* Si(GeH3)3-H + CH3CO3H reaction in water (Si-H bond oxidation, SiGe cluster model), 3 further explicit waters, etchant at 1 mol/L, one-step oxidation: PBE0-D3(BJ)/SMD//B3LYP-D4 (remark: this method missed its lab check; B3LYP-D4 and ωB97M-V disagree, so the saddle may be misplaced) activation free energy at 25 °C (largest rise from the reactants or any earlier minimum) 107.7 kJ mol⁻¹, log10(k_Eyring/s⁻¹) per bond at 25 °C with 1 mol/L etchant -6.1
* a single Mo adatom on Co(0001) with In in a quarter of its top layer: RPBE (remark: the adatom is metastable, as it's lower once it enters or rearranges the surface; the added element's arrangement is assumed) shortest interatomic distance to Co at the equilibrium adsorption site (lowest in energy) 2.31 Å, vertical distance above the outermost atom of the clean surface, at the minimum-energy site 0.75 Å, Bader charge at the lowest-energy site 0.19 e, abs(ms) of the adatom from Hirshfeld partitioning, lowest-energy adsorption site 0.42 μB
* Cl-terminated Ge(100)-(2×1) (one Cl per dimer atom), etch step (*Ge)2(*GeCl)GeCl + MeOH(g) → (*Ge)2(*GeCl)Ge(OCH3) + HCl(g) (MeOH replacing Cl), 1.28 nm² cell: HSE06-D3(BJ)//r2SCAN+rVV10 (remark: its k-points omit Γ, so the gap may be too wide) calculated energy gap Eg of the thin slab with its surface states prior to the reaction 1.69 eV, vacuum-aligned HOMO level of the starting slab -6.68 eV, LUMO level of the slab before the etch step (E_vac = 0) -5.00 eV, calculated electronic gap of the thin product slab (surface states included, no gas-phase products present) 1.69 eV, highest occupied orbital energy ε_HOMO of the slab relative to E_vac (post-step, any volatile product removed) -6.45 eV, bottom of the slab's unoccupied states relative to vacuum at the end of the step, with any evolved gas removed -4.75 eV
* a-Ga-Zn-O (cation ratio Ga:Zn = 5:1), O atom (bonded to 3 Ga at 1.87 to 1.97 Å), defect-free, quenched sample 2: LAK on r2SCAN geometries (remark: such values missed their lab check; a learned potential made the glass) ¹⁷O quadrupolar coupling constant C_Q 5.98 MHz
* reaction of H3O⁺(aq) with the Ga2O3 model cluster Ga(OH)2(H2O)-OGa(OH)2(H2O) that hydrolyzes the Ga–O bond, 3 further explicit waters, etchant at 1 mol/L, hydrolysis: LC-ωPBE-D3(BJ)/SMD//B3LYP-D4 (remark: this method missed its lab check; the change with temperature is unreliable; the metal has fewer neighbors than in many solids, so may react far more easily than its film; the metal may hold too few waters; ωB97M-V's barriers on metals are below measured ones; forms with a further bridge, which can be much lower, were left out) log10(k_Eyring/s⁻¹) per bond at 80 °C with 1 mol/L etchant 7.1, log10(k_Eyring/s⁻¹) per bond at 160 °C with 1 mol/L etchant 5.9
* amorphous SiO2 surface with an OH density of 4.1 nm⁻², HfI4 adsorbed on a full inhibitor layer of bis(dimethylamino)dimethylsilane (bound by SiMe2(NMe2)2 + H* → SiC4H12N* + C2H7N; 2.1 per nm²), less one molecule per cell,, 1.45 nm² cell, gas at 10 Pa: transition-state theory on ωB97M-V//r2SCAN+rVV10 (remark: not checked against measurements; one patch of a glass that a learned potential made; the reference layer relaxed to a lower form; the slab has a lower form; with estimated vibrations) base-10 logarithm of the equilibrium fractional coverage of the intact adsorbate at 250 °C, without reactions -2.4
* bare m-WO3(001) surface, ordered monolayer of the carboxylic acid C19H38O2 (R-COOH → RCOO* + H*, R = octadecyl, H* on a surface anion): r2SCAN+rVV10 on rev-vdW-DF2 geometries (remark: this kind of calculation missed its lab check; at one density or more, protons moved, so the layer isn't quite the equation's product) grafting density that minimizes the energy per molecule (candidates 1.84 and 3.69) 3.69 molecules/nm²
* amorphous oxide with a metal composition of In:Ga:Zn = 2:1:2, O atom (bonded to 3 In and 1 Zn at 1.95 to 2.26 Å), defect-free, quenched sample 2: r2SCAN with semicore states (remark: such values missed their lab check; a learned potential made the glass) ¹⁷O quadrupolar coupling constant C_Q 1.96 MHz
* 13-cation-layer rutile (P42/mnm) GeO2(001) slab in vacuum, bare: one-shot HSE06 on r2SCAN+rVV10 orbitals and geometries (remark: not checked against measurements; the k-mesh can miss a band edge) IP (average of both sides) 8.06 eV, electron affinity averaged over both surfaces 5.44 eV, calculated bandgap energy (counting any surface states) 2.63 eV
* diamond cubic Si, Y_i, charge 0, spin 3/2, about Td symmetry, nucleus: Si with 4 Si at 2.33 to 2.35 Å, 4.56 Å from the atom with the most spin, mean of 12 alike: HSE06 hybrid DFT (remark: the ground state is unsure; probably depends on the cell's size; the isotropic part lacks core polarization) ²⁹Si isotropic hyperfine coupling constant -7.80 MHz, ²⁹Si anisotropic hyperfine parameter b (with A∥ = a + 2b) 0.05 MHz
* near-interface oxygen vacancy in a-Al2O3/a-In3GaZn2O8, 2.6 Å into the amorphous In3GaZn2O8 from interface 1, at a site bonded to 3 In + 1 Zn: HSE06 hybrid DFT (remark: one site in one model; a metastable level; the glass itself may hold the carrier; not converged with the cell's size; this method missed its lab check; includes rebonding) vertical trap level ET − EV(a-In3GaZn2O8) for charge 0 → +1 0.46 eV, Franck-Condon shift in the final state of the 0 → +1 charge transition 1.56 eV, ΔQ between the relaxed geometries of charge states +1 and 0 18.4 amu^½ Å
* amorphous InGaZnO4, O atom (bonded to 3 In and 1 Ga; 2.78 Å from the defect) at interstitial H (charge +1; as a hydroxyl; nearest metals In at 2.6 Å, In at 2.6 Å, In at 2.8 Å, Ga at 3.3 Å and In at 3.3 Å): r2SCAN meta-GGA (remark: not checked against measurements; a learned potential made the glass; without the cell's charged background, about 0.2 eV higher per unit of positive charge; with the core hole its sign may differ) initial-state O 1s core-level binding energy shift relative to the O average in the defect-free film 0.52 eV, ΔEB(O 1s, initial state) with respect to the same site in the defect-free cell 0.27 eV
* NH2 on a (2×1)-O overlayer at threefold hollows on Mo(110), θ_O = 1/2 ML, coverage 0.89 per nm², intact: r2SCAN+rVV10 q_ads (Bader, net) -0.45 e, Φ(with adsorbate) − Φ(without adsorbate) -0.31 eV, absolute Hirshfeld spin moment of the adsorbate 0.00 μB
* substitutional nitrogen impurity (N_O) in an amorphous oxide of In and Ga in the atomic ratio 1:2, at an O site originally bonded to Ga at 1.85 Å, In at 2.12 Å, In at 2.19 Å, Ga at 2.21 Å: HSE06 (relaxed in HSE06) (remark: a learned potential made the glass; not checked against measurements, and a related check on crystals missed; one site in one model; a lower form of another sort isn't counted) U_eff -2.89 eV
* NiAl [Pm-3m, no. 221], (100) surface plane, 17.2 Å slab, with a stepped cut in a cell of 2.86 × 5.72 Å: r2SCAN meta-GGA (remark: r2SCAN probably overstates the clean faces' magnetism) work function 4.13 eV; vs experiment: NiAl (CsCl structure (B2), Pm-3m): work function 4.81 eV ((110) face, photoemission low-energy cutoff)
* one W atom on a free-standing 1H-MoTe2 sheet with an O impurity on one Te site of the upper surface, at the transition state for passing through: r2SCAN+rVV10 (remark: the top is a crossing of two electronic states) Δz from the sheet mid-plane (positive upward) -3.03 Å, electrons lost by W according to Bader charge analysis 0.45 e, atomic moment of tungsten by Hirshfeld analysis 3.21 μB, net magnetic moment (spin) 4 μB, d_min(W–Te) 2.54 Å, E_def of the sheet 1.24 eV